Simulation summary

Task: estimate the r2SCAN+rVV10 result for TlSn2Br6 [C2/m, #12].
Answer: calculated band gap 0.00 eV

Task: estimate the DFT-HSE06 result for C19H14N2 [P-1, #2].
Answer: calculated band gap 3.41 eV

Task: estimate the DFT-HSE06 result for HgTh2N2 [I4/mmm, #139].
Answer: calculated band gap 0.00 eV

Measurements on V2O5 (layered bulk V2O5, Pmmn) find an optical gap of 2.35 eV (optical measurement from earlier literature).
Q: What does DFT-HSE06 give for vanadium pentoxide (V2O5) [P-1, #2]?
A: The calculated band gap is 3.44 eV.

Q: What does DFT-r2SCAN give for LaPd3Se4 [Pm-3n, #223]?
A: The calculated band gap is 0.00 eV.

Task: estimate the DFT-HSE06 result for double perovskite Sr2LuTaO6.
Answer: calculated band gap 5.49 eV

Task: estimate the DFT-HSE06 result for LiCr2TiO6 [P1, #1].
Answer: calculated band gap 1.89 eV

Task: estimate the r2SCAN+rVV10 result for YbLu2Po4 [P2/m, #10].
Answer: calculated band gap 0.00 eV

Task: estimate the DFT-HSE06 result for Sr2CeCu2Se5 [C2/m, #12].
Answer: calculated band gap 1.10 eV

Q: What does DFT-r2SCAN give for Sr2Pd(OH)8 [P2_1/c, #14]?
A: The calculated band gap is 2.58 eV.

Q: What does DFT-HSE06 give for Sr2ZnGeSi2 [P6_3/mmc, #194]?
A: The calculated band gap is 0.00 eV.

Q: What does DFT-HSE06 give for CsAu(SeO4)2 [C2/m, #12]?
A: The calculated band gap is 3.19 eV.

Q: What does DFT-HSE06 give for Na3Li3Fe2F12 [Ia-3d]?
A: The calculated band gap is 5.41 eV.

Task: estimate the DFT-r2SCAN result for TaVFe [Imma, #74].
Answer: calculated band gap 0.00 eV

Q: What does r2SCAN+rVV10 give for Hf(HPO4)2·H2O [P21/c]?
A: The calculated band gap is 6.34 eV.

Q: What does DFT-HSE06 give for HfGeSe6 [C2/m]?
A: The calculated band gap is 0.68 eV.

Q: What does DFT-r2SCAN give for Mg2ZrFe9 [R-3m, #166]?
A: The calculated band gap is 0.00 eV.

Task: estimate the DFT-HSE06 result for Rb2NaLiO2 [Ibam].
Answer: calculated band gap 4.05 eV

Q: What does DFT-r2SCAN give for Y2B5 [C2/c, #15]?
A: The calculated band gap is 0.00 eV.

Task: estimate the DFT-HSE06 result for CaAg(SeO3)2 [C2/c, #15].
Answer: calculated band gap 2.21 eV

Task: estimate the DFT-HSE06 result for LiAgNiF4 [Imma].
Answer: calculated band gap 4.07 eV

Q: What does DFT-HSE06 give for Y4PdSe2S [P2/m, #10]?
A: The calculated band gap is 0.00 eV.

Task: estimate the DFT-HSE06 result for Rb2AgInF6 [Fm-3m, #225].
Answer: calculated band gap 3.73 eV

Q: What does DFT-r2SCAN give for Ba8Sn2Bi [C2/m]?
A: The calculated band gap is 0.00 eV.